With HSE06 with spin-orbit coupling, we obtain for LuHf2Pt3Sn2Bi in I-4m2, no. 119 a calculated band gap E_g of 0.61 eV. Calculations on Ni4GaP(010) surface in Pmc21, no. 26 (nonmagnetic calculation) with r²SCAN yield an E_vac − E_F of 4.55 eV. With r²SCAN+rVV10, we obtain for K2CaSnCl6 in P21/c, no. 14 a bulk elastic modulus of 25 GPa. With r²SCAN, we obtain for ScTi4N4 in C2/c, no. 15 a calculated band gap E_g of 0.00 eV. Calculations on Ce4Sn3 in I-43d, no. 220 with r²SCAN+rVV10 yield a crystallographic density D_x of 6.77 g/cc, a cohesive energy of the solid of 4.75 eV per atom and a D(E_F) of 0.06 per eV per atom. With r²SCAN+rVV10, we obtain for MgHg2CdTe4 in I-42m, no. 121 a crystallographic density D_x of 6.34 g/cc, a decomposition energy (negative if stable) of 11 meV per atom and a cohesive energy of the solid of 2.29 eV per atom. With PBEsol ΔSCF, scaled to measurement, we obtain for RbNa2Ba2H5Br2 in I4/mmm, no. 139 a predicted lowest Ce³⁺ 4f → 5d excitation energy of 3.19 eV. With HSE06, we obtain for RbKSi2 in P23, no. 195 a calculated lowest direct bandgap of 1.76 eV. With GGA-PBEsol, we obtain for Zr2GeO6 in C2/c a net magnetization of 0.00 μB/atom. With r²SCAN+rVV10, we obtain for CuRh2Te4 in Fd-3m, no. 227 an area-weighted mean surface energy from the Wulff construction of 0.88 J m⁻², a Wulff shape flatness of 1, an elongation of the equilibrium crystal shape of 1, a Wadell sphericity of the Wulff polyhedron of 0.98 and a formation energy at a particle size of 5 nm of -0.234 eV per atom. Calculations on LiAlV4O8 in I-4 with r²SCAN+U yield a net magnetization of 0.00 μB/atom. With r²SCAN, we obtain for KSn2Ge3 in Cmcm a net magnetization of 0.00 μB/atom. Calculations on KLa4In2N3 in P21/m, no. 11 with r²SCAN yield a ΔE_f of -1.01 eV per atom. With r²SCAN, we obtain for the neutral C vacancy (Vac_{C}) in TiV2C2 in Immm, no. 71 (in the carbon-rich limit) a defect formation energy of 2.60 eV. Calculations on Pt3Cd7 in Imm2 with r²SCAN yield a crystallographic density D_x of 10.29 g/cc, a decomposition energy (negative if stable) of 49 meV per atom, a cohesive energy of the solid of 2.75 eV per atom and a D(E_F) of 0.26 per eV per atom. With r²SCAN, we obtain for Hf2Zr2Pb3B3 in P3m1, no. 156 a cell volume per atom of 19.2 Å^3/atom. Calculations on GaCl2F in Immm, no. 71 with r²SCAN+rVV10 yield an energy gain upon hole self-trapping of 0.91 eV, a depth of the in-gap state of the self-trapped hole of 2.36 eV and a self-trapped hole (STH) migration energy of 0.06 eV. With r²SCAN+U, we obtain for Bi4Fe8O19 in P2/m, no. 10 a crystallographic density D_x of 6.63 g/cc and a decomposition energy (negative if stable) of 35 meV per atom. With r²SCAN, we obtain for Nb2Fe2CoSi(201) surface in Cmcm, no. 63 an E_surf of 2.67 J m⁻². With r²SCAN+rVV10, we obtain for Sn3Se4(0001) surface in R-3m, no. 166 an E_vac − E_F of 5.27 eV. With r²SCAN+rVV10, we obtain for Ca3CdSe4 in I4/mmm a crystallographic density D_x of 4.55 g/cc, a decomposition energy (negative if stable) of 36 meV per atom and a cohesive energy of the solid of 4.25 eV per atom. Calculations on RbGa2TiSbO8 in P42/m, no. 84 with HSE06 yield a calculated lowest direct bandgap of 4.03 eV. With HSE06, we obtain for InAl2Sb3 in Cmc21, no. 36 a calculated lowest direct bandgap of 1.36 eV and a calculated E_gap with SO coupling of 1.11 eV. Calculations on ZnGe4(AsO4)6(0001) surface in R-3, no. 148 with band alignment in G0W0 (on r²SCAN's bands) yield an ionization energy (G0W0) of 10.28 eV and an EA (G0W0, most stable surface) of 4.56 eV.